## Ir3Co2 in R-3m, #166
r2SCAN results
electronic density of states near the Fermi level (within about 0.2 eV): 1.077 states/eV per atom
spin polarisation of the electronic states near the Fermi level: -27.57 %
maximum site-projected spin moment: 1.978 μ_B

## Y2Au2Bi in P4/mbm, #127
HSE06 results
remark: doubtful: it includes the strain energy of another functional's geometry
formation enthalpy: -0.88 eV atom⁻¹

## B2 NiAl in Pm-3m, #221, Hf at the Ni position, on 1 of 16 sublattice sites
MACE-MPA-0 (machine-learned potential) results
substitution energy: 2.42 eV

## Ti5V8 in R-3m
r2SCAN results
electronic density of states near the Fermi level (within about 0.4 eV): 1.640 states/eV per atom

## W2TiMoTe8 in P3m1, #156, neutral W vacancy (site 2 of 2), 36-atom simulation cell, with respect to the elemental phases
r²SCAN+rVV10 results
E_f: 3.20 eV

## Sc6SiTe5 in C2/m, (010) surface, 12.2 Å film
PBEsol results
specific surface energy: 0.70 J/m^2

## rhombohedral BaTiO3 in R3m
r2SCAN results
lattice parameter a: 5.680 Å
unit-cell parameter c: 6.993 Å
observed: a = 5.654, c = 6.954 Å (diffraction)

## ScFe4As2 in P42/mnm, (100) surface, 3.5 Å film
r2SCAN results
total magnetic moment per atom: 1.62 Bohr magnetons per atom

## Tl2VF6 in Fm-3m, #225
PBEsol results
electronic density of states near the Fermi level (within about 0.4 eV): 0.461 states/eV per atom
spin polarisation of the electronic states near the Fermi level: 99.78 %
maximum site-projected spin moment: 0.958 μ_B

## Ba2NCl in R-3m
rMGGAC results
calculated widest gap in the density of states around E_F: 1.397 eV
calculated energy separation between the highest filled and lowest empty states: 1.397 eV

## CoNiZnGe in F-43m, (110) surface, 6.0 Å film
PBEsol results
work function Φ: 4.89 eV

## Ta2Mo3 in P4/mmm, Nb substituting for Mo (site 2 of 4), 16.7% Nb
r2SCAN results
lattice parameter a: 3.210 Å
unit-cell parameter c: 16.20 Å
average of the 8 shortest interatomic distances from the doping site: 2.857 Å
atomic volume change ΔΩ/Ω_0: 1.526 %

## Zr2PdAl in P4/mmm, #123, (110) facet, 10.6 Å thick
MACE-MPA-0 (machine-learned potential) results
specific surface energy: 1.59 J/m^2

## wolframite-type MgWO4 in P2/c, #13, Ni at the Mg position, on 1 of 8 sublattice sites
PBEsol+DMFT results
maximum PM-phase persistent d-shell moment: 1.856 μ_B
largest instantaneous d-shell magnetic moment: 1.899 μ_B

## Cu2HgSiTeS3 in Cm, #8
HSE06 results
formation energy referenced to the I-42m phases of Cu2HgSiTe4 and Cu2HgSiS4: 29.77 meV/atom

## rhombohedral BiFeO3 in R3c, #161, Ta at the Bi position, on 1 of 8 sublattice sites
HSE06 results
substitution energy: -3.00 eV

## InGa4AsSb4 in R3m, #160, neutral Ga self-interstitial, 30-atom supercell
r²SCAN+SOC results
electronic density of states near the Fermi level (within about 0.4 eV): 0.155 states/eV per atom

## quaternary Heusler MnRhCoSn in F-43m, #216, (110) facet, 6.4 Å thick
HSE06 results
remark: doubtful: it includes the strain energy of another functional's geometry
specific surface energy: 1.64 J/m^2

## Fe2Pt3 in Fdd2, #43
EAM (force field) results
remark: doubtful
volume: 13.0 Å³ per atom

## MoPd9Ag2 in P4/mmm, #123, Au at the Pd position (site 1 of 4), on 1 of 18 sublattice sites
HSE06 results
electronic density of states near the Fermi level (within about 0.4 eV): 0.597 states/eV per atom

## ScBN2 in P3m1, (11-20) surface, 4.6 Å film
r2SCAN results
calculated lowest direct band-gap energy E_dir: 1.595 eV

## FePtNi2 in P4/mmm, neutral Fe vacancy, 32-atom cell, from the pure elements
PBEsol results
E_f: 1.54 eV

## CaPd4In2 in P42/mnm, #136
optB88-vdW results
remark: doubtful: it includes the strain energy of another functional's geometry
formation enthalpy: -0.48 eV atom⁻¹

## Ta8V3Mo in I4mm, #107
r2SCAN results
electronic density of states near the Fermi level (within about 0.4 eV): 1.298 states/eV per atom
formation energy referenced to the P4/mmm phases of Ta2Mo and Ta2V: -0.218 meV/atom

## Hf2Nb2CN2 in Imm2, #44, (100) facet, 8.8 Å thick
PBEsol results
electronic density of states near the Fermi level (within about 0.2 eV): 0.475 states/eV per atom

## CsB3H8 in Cmcm, neutral Cs vacancy, 72-atom cell, from the pure elements
LDA results
remark: doubtful: it includes the strain energy of another functional's geometry
E_f: 5.80 eV

## Fe3Co2Ni7 in Pmmm
WC results
electronic density of states near the Fermi level (within about 0.4 eV): 0.818 states/eV per atom
spin polarisation of the electronic states near the Fermi level: -47.21 %
maximum site-projected spin moment: 2.701 μ_B

## PdNi, (11-20) film, about 8 Å thick, with Ru for the outermost Pd
r2SCAN results
electronic density of states near the Fermi level (within about 0.2 eV): 0.841 states/eV per atom
spin polarisation of the electronic states near the Fermi level: -68.77 %
maximum site-projected spin moment: 2.345 μ_B

## K2PdTe2 in Immm, #71, (100) facet, 10.0 Å thick
r2SCAN results
specific surface energy: 0.62 J/m^2

## hexagonal CrSi2, Ir at the Si position, on 1 of 18 sublattice sites
PET-OMat-S (machine-learned potential) results
substitution energy: 0.94 eV

## Hf10VSnSb4 in C2, #5, Zr at the Hf position (6-fold site), on 1 of 20 sublattice sites
optB86b-vdW results
remark: doubtful: it includes the strain energy of another functional's geometry
substitution energy: -0.29 eV

## YCuO3 in Pbcm, #57, (010) facet, 12.1 Å thick
SCAN+rVV10 results
CBM depth below vacuum: 4.90 eV